Simulation summary

Task: estimate the DFT-PBEsol result for ScAlSi$_2$O$_7$ (No. 5).
Answer: elastic-constant Debye temperature T$_D$ 721.9 K

Q: What does DFT-PBEsol give for VGaFe$_2$ (No. 123)?
A: The elastic-constant Debye temperature T$_D$ is 569.4 K.

Task: estimate the DFT-HSE06 result for Ni$_2$CuAl$_3$ (No. 65).
Answer: elastic-constant Debye temperature T$_D$ 515.0 K

Q: What does DFT-PBEsol give for BeAl$_2$Te$_4$ (No. 82)?
A: The elastic-constant Debye temperature T$_D$ is 243.3 K.

Task: estimate the DFT-PBEsol result for ZrNbAl6 (C2/m).
Answer: elastic-constant Debye temperature T$_D$ 610.8 K

Q: What does MACE-MPA-0 (machine-learned potential) give for PbGe$_3$O$_8$ (No. 148)?
A: The elastic-constant Debye temperature T$_D$ is 545.7 K.

Task: estimate the DFT-PBEsol result for Bi$_2$Se$_2$Te (No. 71).
Answer: elastic-constant Debye temperature T$_D$ 142.6 K

Task: estimate the CAM-B3LYP result for Li$_2$CaThTe$_4$ (No. 10).
Answer: elastic-constant Debye temperature T$_D$ 170.5 K

Task: estimate the DFT-PBEsol result for ZrSn$_2$ (No. 63).
Answer: elastic-constant Debye temperature T$_D$ 300.2 K

Task: estimate the DFT-r2SCAN result for MoPt (P4/mmm).
Answer: elastic-constant Debye temperature T$_D$ 413.8 K

Task: estimate the DFT-PBEsol result for MoCr$_5$ (No. 12).
Answer: elastic-constant Debye temperature T$_D$ 563.9 K

Q: What does rev-vdW-DF2 give for NbRuSi (No. 187)?
A: The elastic-constant Debye temperature T$_D$ is 438.2 K.

Q: What does MACE-MPA-0 (machine-learned potential) give for CaNbO$_3$ (No. 74)?
A: The elastic-constant Debye temperature T$_D$ is 540.3 K.

Task: estimate the PET-OMAD-S (machine-learned potential) result for LiH (No. 225).
Answer: elastic-constant Debye temperature T$_D$ 1099 K
When it is measured, the Debye temperature is 1135 K (from elastic constants, from ultrasonic elastic constants).

Q: What does DFT-PBEsol give for CsIn2 (Imma)?
A: The elastic-constant Debye temperature T$_D$ is 136.4 K.

Task: estimate the DFT-PBEsol result for Mg$_4$HgZnTe$_6$ (No. 156).
Answer: elastic-constant Debye temperature T$_D$ 169.3 K

Task: estimate the HSEsol result for FrCs$_3$I$_4$ (No. 65).
Answer: elastic-constant Debye temperature T$_D$ 90.25 K

Q: What does DFT-PBEsol give for ZrNbV2N4 (Pmm2)?
A: The elastic-constant Debye temperature T$_D$ is 776.5 K.

Q: What does DFT-PBEsol give for CaLuSeS (No. 160)?
A: The elastic-constant Debye temperature T$_D$ is 331.8 K.

Q: What does DFT-PBEsol give for CaAlGaSe$_4$ (No. 40)?
A: The elastic-constant Debye temperature T$_D$ is 254.8 K.

Task: estimate the DFT-PBEsol result for In$_2$PdNi (No. 123).
Answer: elastic-constant Debye temperature T$_D$ 254.8 K

Q: What does DFT-PBEsol give for InGa2B2Sb5 (R3m)?
A: The elastic-constant Debye temperature T$_D$ is 265.7 K.

Q: What does DFT-HSE06 give for NbRh2 (Cmmm)?
A: The elastic-constant Debye temperature T$_D$ is 414.2 K.

Task: estimate the PET-OMAD-S (machine-learned potential) result for Ga$_2$AlPSb$_2$ (No. 44).
Answer: elastic-constant Debye temperature T$_D$ 286.2 K